Simulation summary

When monoclinic In3Ga3Sb2As4 (Pm, monoclinic) is calculated with vdW-DF, the mean atomic volume is 31.0 Å³/atom.
As measured, unstrained ZrN (cubic rocksalt, Fm-3m) has a bulk modulus of 249 GPa. We ran PBE on cubic zirconium nitride (ZrN) (Fm-3m, cubic) (on the lattice of TiN) and found that its B_0 is 619 GPa.
In experiments on PtGe (Pnma), the volume is 16.14 Å³/atom (diffraction). When orthorhombic PtGe is calculated with LDA, the mean atomic volume is 15.9 Å³/atom.
When Zn2PBr (P3m1) is calculated with r2SCAN+D3(BJ) (remark: doubtful: the gap is so narrow that the bands may be inverted), the CBM effective mass is 0.22 m0.
We ran PBEsol on monoclinic Mg2STe (Cm, monoclinic) and found that its heat of formation is -1.07 eV atom⁻¹.
In the lab, CoSi (P213) shows a bulk modulus of 207 GPa. When B20 CoSi is calculated with GFN1-xTB (tight binding), the B_0 is 195 GPa.
We ran MACE-MPA-0 (machine-learned potential) on Pb2HfTiO6 (P4/mmm) and found that its mean atomic volume is 13.5 Å³/atom.
We ran SevenNet-l3i5 (machine-learned potential) on La3TiO6 (P-62m) and found that its mean atomic volume is 20.5 Å³/atom.
We ran r2SCAN+D3(BJ) on a 2D slab of CuZnAsBr (remark: doubtful) and found that its work function φ is 5.19 eV.
We ran PBE on CaMg9Co2 (P6/mmm) (-1.6% uniaxial strain along [1-100]) and found that its computed energy gap is 0.00 eV.
We ran PBE0 on trigonal GeIn3SbSe7 (P3m1, trigonal) (-1.5% biaxial strain in the (0001) plane) and found that its computed energy gap is 1.10 eV.
When monoclinic calcium lanthanum palladium germanide (CaLaPd4Ge4) (C2/m, monoclinic) (+1.5% uniaxial strain along [010]) is calculated with PBEsol, the unit-cell edge length a is 10.86 Å, the cell length b is 4.401 Å, the c is 8.629 Å, the theoretical density is 7.863 g/cm³, the mean NN distance is 2.618 Å and the smallest first-neighbour distance of germanium is 2.448 Å.
When tetragonal intermetallic AuBi3 (P4/mmm, tetragonal) (at 1 GPa) is calculated with PBE+D3(BJ), the electronic density of states near the Fermi level (within about 0.2 eV) is 0.462 states/eV per atom and the Fermi-surface average of v_F is 10.97 10⁵ m/s.
We ran PBE on orthorhombic intermetallic Cu2AuAg (Pmm2, orthorhombic) (+0.5% biaxial strain in the (001) plane) and found that its mean atomic volume is 15.3 Å³/atom.
We ran PBEsol on tetragonal barium magnesium iridium oxide (BaMgIrO4) (I4mm, tetragonal) and found that its mean atomic volume is 13.1 Å³/atom.
When trigonal SiGe11 (P3m1, trigonal) (+1.5% uniaxial strain along [11-20], other dimensions held) is calculated with PBE, the strain energy is 2.125 meV/atom and the applied uniaxial stress (σ > 0 for tension) is 1.899 GPa.
Experiment gives Pd (Fm-3m) a Young's modulus of 117 GPa (99.5% purity). Experiment gives Pd (fcc, Fm-3m) a shear modulus of 50 GPa (293 K). We ran PBE on hcp Pd (P63/mmc, hexagonal) and found that its Fermi-surface average of v_F is 2.353 10⁵ m/s, its Voigt–Reuss–Hill shear modulus is 34.57 GPa, its E_VRH is 97.04 GPa, its second-order elastic constant C11 is 226.1 GPa, its second-order elastic constant C12 is 163.7 GPa and its second-order elastic constant C13 is 120.4 GPa.
We ran LDA on rhombohedral MoSeTe (R3m, rhombohedral) and found that its second-order elastic constant C13 is 18.94 GPa, its second-order elastic constant C33 is 47.33 GPa and its second-order elastic constant C44 is 20.90 GPa.
When trigonal magnesium tantalum selenide (Mg4Ta2Se9) (P-3c1, trigonal) is calculated with PBEsol, the mean atomic volume is 22.8 Å³/atom.
When monoclinic tantalum vanadium sulfide (Ta3VS10) (Pm, monoclinic) is calculated with PET-MAD-S 1.6 (machine-learned potential) (remark: doubtful: it relaxed to a cell whose proportions differ from the given one's by over 8%), the B_0 is 18 GPa.
Experimentally, NbP (I41md) has a bulk modulus of 207 GPa (synchrotron XRD in a diamond anvil cell). When NbP (P63/mmc) is calculated with r2SCAN, the B_0 is 190 GPa.
When monoclinic titanium platinum palladium silicide (Ti4PtPd3Si8) (Pm, monoclinic) is calculated with LDA (remark: doubtful: it includes the strain energy of another functional's geometry), the heat of formation is -0.59 eV atom⁻¹.
When Ge3Si3N8 (Pm) (-0.75% uniaxial strain along [010]) is calculated with HSE06@PBE, the computed direct band gap is 4.925 eV.
When W3Mo5 (Cmm2) (+3.6% uniaxial strain along [100]) is calculated with TPSS, the electronic density of states near the Fermi level (within about 0.2 eV) is 0.619 states/eV per atom.
When Mo3Si (Pm-3n) is measured, the formation enthalpy is -117 kJ/mol (298 K). We ran WC on Cr3Si-type Mo3Si (remark: doubtful: it includes the strain energy of another functional's geometry) and found that its heat of formation is -0.34 eV atom⁻¹.
When monoclinic Mo4Se7Te (Pm, monoclinic) (+4.5% biaxial strain in the (001) plane, other dimensions held) is calculated with GFN1-xTB (tight binding) (remark: doubtful: it relaxed to a cell whose proportions differ from the given one's by over 8%), the CBM effective mass is 0.96 m0.
When orthorhombic ruthenium tungsten oxide (RuWO5) (Amm2, orthorhombic) (+1.5% biaxial strain in the (010) plane) is calculated with r2SCAN, the mean atomic volume is 13.2 Å³/atom.
We ran PBEsol on trigonal chromium manganese antimonide (Cr2MnSb3) (P-3m1, trigonal) (-0.5% biaxial strain in the (0001) plane) and found that its magnetization M is 1.32 μB per atom.
We ran HSE06@PBE on SnGeS4 (P-3m1) (+2.25% shear strain between [11-20] and [0001]) and found that its computed energy gap is 1.32 eV.
When Mg3Zn4O7 (Imm2) is calculated with PBEsol, the mean atomic volume is 11.8 Å³/atom.
When MnNbAs2 (P-3m1) (-1% biaxial strain in the (0001) plane) is calculated with PBE (remark: doubtful: it relaxed to a cell whose proportions differ from the given one's by over 8%), the magnetization M is 0.85 μB per atom.
We ran PBE+D3(BJ) on trigonal HfSSe (P3m1, trigonal) (remark: without LO-TO splitting) and found that its ω_max(Γ) is 304 cm-1.